According to r²SCAN, Zr4GeSi in I422 (remark: without LO-TO splitting) has a top optical phonon of 322 cm-1.
According to r²SCAN, BaCaOSe in P63mc (remark: without LO-TO splitting) has a top optical phonon of 546 cm-1.
At the HSE06 level, ZrPdGe2 in P4/nmm (remark: without LO-TO splitting) shows a top optical phonon of 235 cm-1.
According to r²SCAN, CsCl-type FeV (-2% (001) biaxial strain) (remark: doubtful; without LO-TO splitting) has a top optical phonon of 216 cm-1.
At the SOGGA11 level, K4Be4AsP3 in Imm2 (remark: without LO-TO splitting) shows a top optical phonon of 601 cm-1.
According to PET-OMat-S (machine-learned potential), TaNbCo3Cu in R3m (+3% biaxial strain in the (0001) plane, other dimensions held) (remark: without LO-TO splitting) has a top optical phonon of 345 cm-1.
According to r²SCAN, PdAuIn2 in P-3m1 (-1.5% biaxial strain in the (0001) plane) (remark: without LO-TO splitting) has a top optical phonon of 182 cm-1.
According to PET-OMAD-S (machine-learned potential), In2GaAlSb4 in P-4m2 (remark: without LO-TO splitting) has a top optical phonon of 308 cm-1.
At the PET-OMAD-S (machine-learned potential) level, PdSi2 in Fm-3m (remark: without LO-TO splitting) shows a top optical phonon of 259 cm-1.
At the PET-OMat-S (machine-learned potential) level, AuGePSe in R3m (remark: without LO-TO splitting) shows a top optical phonon of 351 cm-1.
According to HSE06, Mn2B in I4/mcm (-1% (100) biaxial strain) (remark: without LO-TO splitting) has a top optical phonon of 651 cm-1.
At the PBEsol level, Pt2PdCu3 in P4/mmm (remark: without LO-TO splitting) shows a top optical phonon of 242 cm-1.
At the r²SCAN level, LiSePS in Pm (remark: without LO-TO splitting) shows a top optical phonon of 530 cm-1.
When unstrained Bi2Te2Se (R-3m) is measured, the highest zone-centre phonon is 154.7 cm⁻¹ (4 K, Raman scattering). At the PET-OMat-S+D3(BJ) (machine-learned potential) level, tetradymite-type Bi2Te2Se (-1.5% uniaxial strain parallel to [1-100]) (remark: without LO-TO splitting) shows a top optical phonon of 153 cm-1.
At the HSE06 level, orthorhombic WO3 in Pbcn (+1% uniaxial deformation along [100], cell otherwise fixed) (remark: without LO-TO splitting) shows a top optical phonon of 1106 cm-1.
At the PBEsol level, CoPt8 in I4/mmm (pressurized to 10 GPa) (remark: without LO-TO splitting) shows a top optical phonon of 203 cm-1.